Simulation summary

Task: estimate the DFT (PBEsol) result for the (010) surface of LaY2ScO6 (Cm) (5.6 Å thick layer).
Answer: ionisation energy 4.09 eV

Q: What does r2SCAN+SOC give for the (110) surface of Ba4MgIn (P4/mmm) (12.0 Å thick layer) (remark: doubtful: it includes the strain energy of another functional's geometry)?
A: The surface energy γ is 0.40 J/m2.

Q: What does r2SCAN+D3(BJ) give for an Au atom occupying a Ta lattice site in pyrochlore Ca2Ta2O7 (site fraction 1/8)?
A: The theoretical width of the largest electronic gap close to E_F is 1.576 eV and the theoretical gap between the highest occupied and lowest unoccupied levels is 0.425 eV.

Task: estimate the HSEsol result for a Te atom occupying a Cl lattice site (site 3 of 6) in FeCl3 (P1) (site fraction 1/24).
Answer: theoretical width of the largest electronic gap close to E_F 0.979 eV, theoretical gap between the highest occupied and lowest unoccupied levels 0.930 eV, net μ_spin per cell 1 Bohr magnetons and max. atomic spin moment m_s 3.954 Bohr magnetons

Task: estimate the HSE12s+SOC result for Ta7Nb7V7C12P2 (R3) (widely separated impurity pair) (remark: doubtful: it includes the strain energy of another functional's geometry).
Answer: pair binding energy (negative = bound) -0.618 eV

Task: estimate the DFT (PBEsol) result for a neutral Si self-interstitial in ZrNi5Si (P4/mmm) (supercell size: 28 atoms).
Answer: DOS within ~0.4 eV of E_F 0.452 states/eV per atom

Task: estimate the BEEF-vdW result for Cs4Pb2Cl4IBr3 (Amm2).
Answer: electron effective mass m* 0.38 m_0

Experiment gives K3Ag3As2 (R-3m) a volume of 27.64 Å³/atom (diffraction).
Task: estimate the DFT (PBEsol) result for K3Ag3As2 (R-3m) (remark: doubtful: two programs disagree under PBEsol).
Answer: atomic volume 26.8 Å³ per atom

Task: estimate the r2SCAN+rVV10 result for RuNi2Cu (R3m).
Answer: DOS within ~0.2 eV of E_F 1.091 states/eV per atom, average band velocity magnitude at E_F 3.213 10⁵ m/s, spin polarization near the Fermi level -23.21 % and max. atomic spin moment m_s 0.715 Bohr magnetons

Q: What does optB88-vdW give for the (110) surface of Ti5WRu4 (P4/mmm) (8.6 Å film)?
A: The DOS within ~0.2 eV of E_F is 0.945 states/eV per atom.

Q: What does HSE06 hybrid DFT give for the (010) surface of AgCdAlTe3 (Cm) (8.9 Å thick layer)?
A: The theoretical E_g^dir is 2.392 eV.

Task: estimate the r2SCAN meta-GGA result for a Cs atom occupying a Ba lattice site (12-fold site) in Ba2SrIn (P4mm) (site fraction 1/16).
Answer: unit-cell edge length a 4.238 Å, c 11.22 Å, average distance from the impurity site to the 12 nearest atoms 4.601 Å and atomic volume change ΔΩ/Ω_0 1.201 %